When LaScPt2Zn in I-4m2 (biaxial ε∥ = -3%, (001) plane) is calculated with DFT-r2SCAN, the lowest optical phonon at the zone centre (negative if imaginary) is 73.23 cm⁻¹.

When Li5Ga4 in P-3m1 is calculated with DFT-r2SCAN, the density is 3.919 g/cm³, the mean distance to the nearest neighbour is 2.645 Å, the lattice constant a is 4.318 Å, the lattice constant c is 8.230 Å and the mean distance from the Ga site to its 14 nearest neighbours is 2.851 Å. Experimentally, it has a density of 3.8 g/cm³ (trigonal, X-ray diffraction) and a = 4.375, c = 8.257 Å (trigonal, X-ray diffraction).

We ran rev-vdW-DF2 on NiAu2CuSn2 in Immm (at 16 GPa) and found that its calculated band gap is 0.00 eV.

We ran optB88-vdW on Mg2ZnO3 in C2/m (remark: doubtful: it includes the strain energy of another functional's geometry) and found that its energy of formation is -2.58 eV/atom.

When Sn4Pb in I4/m is calculated with PET-OMat-S (machine-learned potential), the lowest optical phonon at the zone centre (negative if imaginary) is 39.06 cm⁻¹.

When Na2SnGeCl6 in R3 is calculated with rSCAN, the mean electron mass is 1.10 m_e.

When NbSi3CGe3 in Pmm2 is calculated with DFT-PBEsol, the energy of formation is 0.26 eV/atom.

When MgSc2Hf in P4/mmm is calculated with PET-MAD-S 1.6 (machine-learned potential), the bulk modulus is 54 GPa.

When β-plumbic oxide (+0.75% [100] uniaxial strain) is calculated with B3LYP, the volume is 14.5 Å³/atom. As measured, unstrained PbO2 (P42/mnm) has a volume of 13.88 Å³/atom (diffraction).

We ran PET-MAD-S 1.6 (machine-learned potential) on W3S8O in Cmmm and found that its elastic Debye temperature is 393.9 K.

We ran DFT (LDA) on MgAuZn2Se4 in I-42m (ε_biax = +2.4% in the (001) plane, all other strains zero) and found that its calculated band gap is 0.00 eV.

When TaRuFe4 in F-43m is calculated with TM, the energy of formation is -0.10 eV/atom.

We ran SevenNet-0 (machine-learned potential) on C49 titanium disilicide in Cmcm (ε_biax = +2% in the (100) plane, all other strains zero) and found that its lowest optical phonon at the zone centre (negative if imaginary) is 111.4 cm⁻¹.

We ran DFT-r2SCAN on NbAsP in P4/nmm (at the lattice parameters of HfAsP) and found that its phonon-limited resistivity at 300 K is 56.1 μΩ cm.

We ran DFT-HSE06 on LiSe8 in C2 and found that its calculated band gap is 0.00 eV.

We ran HSE06+D3 on Al4Te2SeS in R3m (remark: without LO-TO splitting) and found that its top optical phonon is 457 cm-1.

We ran PBE0 on GaAl2P3 in I-4m2 (at p = 0.5 GPa) and found that its calculated smallest direct gap is 3.273 eV.

We ran rev-vdW-DF2 on Mo2RhCo in Pmmm ([001] axis strained by +3.6%, remaining dimensions unchanged) and found that its density of states within about 0.2 eV of the Fermi level is 0.718 states/eV per atom and its mean Fermi velocity is 4.155 10⁵ m/s.

We ran DFT-r2SCAN on Ga2AlPAs2 in I-4m2 (at p = 0.5 GPa) and found that its lowest optical phonon at the zone centre (negative if imaginary) is 85.55 cm⁻¹, its mean lattice thermal conductivity at 300 K is 45.74 W/(m K), its lattice thermal conductivity across the c axis at 300 K is 50.88 W/(m K) and its mean lattice thermal conductivity at 300 K with a single isotope of each element is 47.01 W/(m K).

When anatase titanium(IV) oxide in I4_1/amd (+3% [001]/[100] shear strain) is calculated with DFT-PBEsol (remark: doubtful: the differences between the cells may be largely numerical noise or rounding), the lowest optical phonon at the zone centre (negative if imaginary) is 134.4 cm⁻¹.

When VNb2 in I4/mmm is calculated with DFT-PBEsol (remark: without LO-TO splitting), the top optical phonon is 205 cm-1.

When BaCaOS in P63mc is calculated with HISS+SOC, the calculated band gap is 5.00 eV.

When ScRhFeCd in F-43m is calculated with HISS, the density of states within about 0.2 eV of the Fermi level is 0.795 states/eV per atom, the spin polarisation near the Fermi level is -52.02 % and the largest spin moment on one atom is 3.117 μB.

We ran DFT-r2SCAN on Sc2Br4ICl in Cm (remark: doubtful: it includes the strain energy of another functional's geometry) and found that its energy of mixing from ScBr2I and ScBr2Cl in the C2/m structure is 3.583 meV/atom.

We ran DD-RSH-CAM on PdSeO4 in C2/c (+1.2% uniaxial strain along [100]) and found that its calculated smallest direct gap is 5.710 eV.

We ran HSE06+D3(BJ) on H2Mg2O3 in P-3m1 and found that its calculated smallest direct gap is 6.053 eV.

We ran MS-PBEl on YTiN2 in R-3m and found that its energy of formation is -1.58 eV/atom.

We ran optB88-vdW on Sc2NbVSi2 in P-4m2 and found that its calculated band gap is 0.00 eV.

We ran PBEsol+U on Na2POF5 in Imm2 and found that its mean electron mass is 0.60 m_e.

We ran rSCAN on chalcopyrite cadmium tin diphosphide in I-42d (+6.75% [001]/[100] shear strain) and found that its calculated smallest direct gap is 0.514 eV. In experiments on unstrained CdSnP2 (chalcopyrite, I-42d), the band gap is 1.17 eV (direct, lowest interband transition A).

We ran SevenNet-l3i5 (machine-learned potential) on Ca3NbO4 in P2/c (on the lattice of Ca3VO4) (remark: without LO-TO splitting) and found that its top optical phonon is 500 cm-1.

We ran optPBE-vdW on barium aluminum niobate (Ba2AlNbO6) in Fm-3m and found that its volume is 13.0 Å³/atom.